DFT results

## VPtNi (Imm2)
DFT (PBEsol) results
a: 2.652 Å
unit-cell edge length b: 3.616 Å
lattice parameter c: 7.914 Å
ρ: 13.33 g/cm3
nearest-neighbor distance averaged over all atoms: 2.575 Å
shortest bond length from V to its first coordination sphere: 2.564 Å

## BaSrHf2O6 (P4/mmm)
DFT (PBE) results
a: 4.166 Å
lattice parameter c: 8.331 Å
ρ: 7.787 g/cm3
nearest-neighbor distance averaged over all atoms: 2.247 Å
shortest bond length from Hf to its first coordination sphere: 2.057 Å
longest center-to-vertex distance in the Hf coordination polyhedron: 2.109 Å

## InGaSe2Te (R3m), at 2 GPa
PBE+D3(BJ) results
a: 3.931 Å
lattice parameter c: 26.35 Å
ρ: 6.640 g/cm3
nearest-neighbor distance averaged over all atoms: 2.703 Å
shortest bond length from In to its first coordination sphere: 2.672 Å
longest center-to-vertex distance in the In coordination polyhedron: 2.876 Å

## yttrium tantalate (P-4m2), at 4.5 GPa
DFT (PBEsol) results
a: 3.535 Å
lattice parameter c: 5.276 Å
ρ: 8.406 g/cm3
nearest-neighbor distance averaged over all atoms: 2.095 Å
average distance from the Y site to its 8 nearest neighbors: 2.295 Å
observed: YTaO4 (phase not stated) at ambient pressure: density 7.5 g/cm³ (Nb-activated phosphor)

## Dy2CrBC (Pnma)
DFT (PBE) results
a: 6.421 Å
unit-cell edge length b: 5.132 Å
lattice parameter c: 10.24 Å

## PbSnTe2 (R-3m)
DFT (PBEsol) results
a: 4.500 Å
lattice parameter c: 22.08 Å
ρ: 7.476 g/cm3
nearest-neighbor distance averaged over all atoms: 3.167 Å

## HgTi3 (Pm-3m)
DFT-LDA results
a: 4.037 Å
ρ: 8.688 g/cm3
nearest-neighbor distance averaged over all atoms: 2.854 Å
observed: a = 4.165 Å (δ, AuCu3 (L1_2) type)

## GaAlP2 (P3m1), at 1 GPa
DFT (PBE) results
a: 3.868 Å
lattice parameter c: 6.364 Å
ρ: 3.196 g/cm3
nearest-neighbor distance averaged over all atoms: 2.372 Å
shortest bond length from Al to its first coordination sphere: 2.368 Å
longest center-to-vertex distance in the Al coordination polyhedron: 2.383 Å

## InAlAsN (Pmm2), +0.75% biaxial strain in the (001) plane
DFT (PBE) results
a: 3.321 Å
unit-cell edge length b: 4.072 Å
lattice parameter c: 5.597 Å
ρ: 5.062 g/cm3
nearest-neighbor distance averaged over all atoms: 2.151 Å
shortest bond length from Al to its first coordination sphere: 1.909 Å

## TlGaSSe (P-6m2)
PBE+D3(BJ) results
a: 3.888 Å
lattice parameter c: 15.88 Å
ρ: 6.155 g/cm3
nearest-neighbor distance averaged over all atoms: 2.535 Å
shortest bond length from Se to its first coordination sphere: 2.509 Å
longest center-to-vertex distance in the Se coordination polyhedron: 2.509 Å

## PbSnO2 (P4mm), +2.4% biaxial strain in the (001) plane
rev-vdW-DF2 results
a: 4.015 Å
lattice parameter c: 4.799 Å
ρ: 7.683 g/cm3
nearest-neighbor distance averaged over all atoms: 2.283 Å
shortest bond length from Pb to its first coordination sphere: 2.379 Å
longest center-to-vertex distance in the Pb coordination polyhedron: 2.379 Å

## Ho5NiAg3 (P6_3/mcm)
DFT (PBE) results
a: 8.850 Å
lattice parameter c: 6.448 Å

## NaTmO2 (I4_1/amd), -1.5% biaxial strain in the (001) plane
DFT (PBE) results
a: 4.516 Å
lattice parameter c: 10.48 Å
ρ: 6.959 g/cm3
nearest-neighbor distance averaged over all atoms: 2.281 Å
shortest bond length from Tm to its first coordination sphere: 2.281 Å
longest center-to-vertex distance in the Tm coordination polyhedron: 2.299 Å

## ScInN2 (R-3m)
DFT (PBE) results
a: 3.269 Å
lattice parameter c: 31.76 Å
ρ: 6.367 g/cm3
nearest-neighbor distance averaged over all atoms: 2.291 Å

## TiTaC2 (R3m)
DFT (PBE) results
a: 3.386 Å
lattice parameter c: 16.55 Å
ρ: 7.665 g/cm3
nearest-neighbor distance averaged over all atoms: 2.064 Å

## zinc metasilicate (Imm2), -3% uniaxial strain along [010]
DFT (PBE) results
a: 2.791 Å
unit-cell edge length b: 10.69 Å
lattice parameter c: 5.957 Å
ρ: 5.285 g/cm3
nearest-neighbor distance averaged over all atoms: 1.838 Å
shortest bond length from Zn to its first coordination sphere: 1.993 Å
observed: unstrained ZnSiO3 (ilmenite, R-3): density 5.253 g/cm³ (X-ray density, powder X-ray diffraction)

## Ti3Nb2C2N3 (R3m), +0.75% biaxial strain in the (0001) plane
DFT (PBE) results
a: 3.093 Å
lattice parameter c: 37.67 Å
ρ: 6.313 g/cm3
nearest-neighbor distance averaged over all atoms: 2.173 Å
shortest bond length from C to its first coordination sphere: 2.155 Å
longest center-to-vertex distance in the C coordination polyhedron: 2.193 Å

## Zr4Cu4HgGe (Cmmm), -1% biaxial strain in the (010) plane
DFT (PBEsol) results
a: 4.103 Å
unit-cell edge length b: 13.23 Å
lattice parameter c: 6.092 Å
ρ: 8.963 g/cm3
nearest-neighbor distance averaged over all atoms: 2.599 Å
shortest bond length from Zr to its first coordination sphere: 2.736 Å

## ScInGaN3 (P3m1)
DFT (PBEsol) results
a: 3.167 Å
lattice parameter c: 7.641 Å
ρ: 6.791 g/cm3
nearest-neighbor distance averaged over all atoms: 2.206 Å
shortest bond length from In to its first coordination sphere: 2.289 Å
longest center-to-vertex distance in the In coordination polyhedron: 2.309 Å

## MgZr2TiBi2 (Immm)
DFT (PBE) results
a: 4.170 Å
unit-cell edge length b: 4.446 Å
lattice parameter c: 14.92 Å
ρ: 8.073 g/cm3
nearest-neighbor distance averaged over all atoms: 2.992 Å
shortest bond length from Ti to its first coordination sphere: 3.048 Å

## Cd2AlIn3O8 (R-3m), +2.4% biaxial strain in the (0001) plane
DFT (PBE) results
a: 6.662 Å
lattice parameter c: 15.22 Å
ρ: 6.169 g/cm3
nearest-neighbor distance averaged over all atoms: 2.100 Å
shortest bond length from O to its first coordination sphere: 2.014 Å
longest center-to-vertex distance in the O coordination polyhedron: 2.289 Å

## TiCoPdSn (F-43m), at 15 GPa
DFT (PBEsol) results
a: 6.054 Å
ρ: 9.934 g/cm3
nearest-neighbor distance averaged over all atoms: 2.622 Å
average distance from the Co site to its 8 nearest neighbors: 2.622 Å

## GaI3O9 (P6_3), +1.2% biaxial strain in the (0001) plane
DFT (PBE) results
a: 9.327 Å
lattice parameter c: 5.391 Å
ρ: 4.861 g/cm3
nearest-neighbor distance averaged over all atoms: 1.850 Å
shortest bond length from Ga to its first coordination sphere: 2.010 Å
longest center-to-vertex distance in the Ga coordination polyhedron: 2.021 Å
observed: unstrained GaI3O9 (P63): a = 9.092, c = 5.286 Å (290 K, X-ray structure refinement)

## Li2VBiO6 (R3), -1% biaxial strain in the (0001) plane
DFT (PBEsol) results
a: 5.157 Å
lattice parameter c: 14.11 Å
ρ: 5.667 g/cm3
nearest-neighbor distance averaged over all atoms: 1.914 Å
shortest bond length from Bi to its first coordination sphere: 2.047 Å
longest center-to-vertex distance in the Bi coordination polyhedron: 2.221 Å